| Compound | Symmetry | System | Theory | Remark | Calculated band gap [eV] | measured |
|---|---|---|---|---|---|---|
| KGaSTe | R3m | - | HSE06@PBE | - | 1.62 | - |
| TaMoIrCo5 | Amm2, no. 38 | +2% equibiaxial strain in (001) | PBE | - | 0.00 | - |
| ordered Mg0.5Zn0.5WO4 | P2, no. 3 | - | HSE06@PBE | - | 4.96 | - |
| Y2SSe2 | P-6m2, no. 187 | - | GW (G0W0@PBE) | - | 2.10 | - |
| Ga2B3P5 | Imm2, no. 44 | uniaxial strain ε = +1.2% along [001] | r2SCAN | - | 0.52 | - |
| VNbO4 | Pmma, no. 51 | (010)-layered antiferromagnetic order | PBEsol | - | 0.00 | - |
| MnNiP2S6 | - | sheet, +2% uniaxial strain along a shortest lattice vector | PBE | - | 0.18 | - |
| sulfur (S) | P3_121, no. 152 | - | PBEsol | - | 1.95 | S (Fddd): band gap = 2.5 eV |
| SrCa2Cu3O6 | Cmmm, no. 65 | - | PBEsol | - | 0.00 | - |
| yttrium chromite (YCrO3) | Pnma, no. 62 | (010)-layered antiferromagnetic order | HSE06 | - | 4.02 | - |
| Hf8O13 | R-3, no. 148 | -1.6% equibiaxial strain in (10-10) | PBE0@PBE | - | 1.92 | - |
| In3GaSe3S | P3m1 | +0.75% biaxial strain in the (0001) plane | PBE+D3(BJ) | - | 0.33 | - |
| ordered Ga0.75Al0.25P | Cm, no. 8 | -1% equibiaxial strain in (010) | HSE06@PBE | - | 2.15 | - |
| KMnSe2 | C2/c, no. 15 | - | PBE | - | 0.00 | - |
| ordered NbMoSe2.5Te1.5 | Pm, no. 6 | uniaxial strain ε = +0.8% along [001] | LDA | - | 0.00 | - |
| gallium selenide (GaSe) | - | 2D form, uniaxial strain ε_xx = -1%, x ∥ shortest lattice vector | HSE06@PBE | - | 2.68 | - |
| cubic Laves phase lanthanum dialuminide | Fd-3m, no. 227 | at 4.5 GPa | PBEsol | - | 0.00 | LaAl2 (Fd-3m) at ambient pressure: band gap = 0 eV (a metal, no gap) |
| LaIn2N3 | P-3m1, no. 164 | ordered, space group P-3m1, 17% unlike pairs | PBEsol | doubtful: the gap is so narrow that the bands may be crossed or inverted | 0.14 | - |
| PbCP2H5I3 | Amm2 | - | LAK | - | 1.26 | - |
| BaCaAsI | Pmm2, no. 25 | - | HSE06 | - | 1.24 | - |
| Ge3Si3N8 | R3 | on the lattice of Zr3Si3N8 | HSE06@PBE | - | 1.71 | - |
| cubic rubidium lead bromide | Pm-3m, no. 221 | at 4 GPa | PBE | - | 1.12 | - |
| ordered In0.75Al0.25N | Cmmm, no. 65 | - | GW (G0W0@PBE) | - | 0.82 | - |
| low quartz (silica) | - | +0.75% equibiaxial strain in (0001) | LDA | - | 5.58 | unstrained SiO2 (quartz, P3121): band gap = 9.0 eV (approximate) |
| yttrium tantalate (YTaO4) | P2_1, no. 4 | +3.38% shear deformation between [001] and [010] | PBE0@PBE | - | 5.73 | YTaO4 (phase not stated): optical gap = 5.1 eV (undoped, absorption and luminescence spectra) |
| Sn4C9Si3 | P3m1, no. 156 | at 4 GPa | PBE | - | 0.00 | - |
| ordered Sn0.5Ge0.5O2 | Pmn2_1, no. 31 | uniaxial strain ε = -2% along [100] | PBEsol | - | 1.11 | - |
| ordered Ge0.75Si0.25O2 | P2/m, no. 10 | - | HSE06@PBE | - | 3.68 | - |
| SnGe3Si2N8 | Pm | +3% shear strain between [010] and [001] | PBE | - | 1.96 | - |
| CdCl2-type nickel chloride | - | biaxially strained by +2% in the (0001) plane, cell otherwise fixed | r2SCAN+rVV10 | - | 2.20 | unstrained NiCl2 (R-3m): band gap = 4.7 eV (single crystal, 100 K, photoconductivity) |
| AuBS2 | I-42d, no. 122 | constrained to the AgBS2 lattice | HSE06@PBE | - | 2.26 | - |
| Sc2AlN3 | P-3m1, no. 164 | - | GW (G0W0@PBE) | - | 1.33 | - |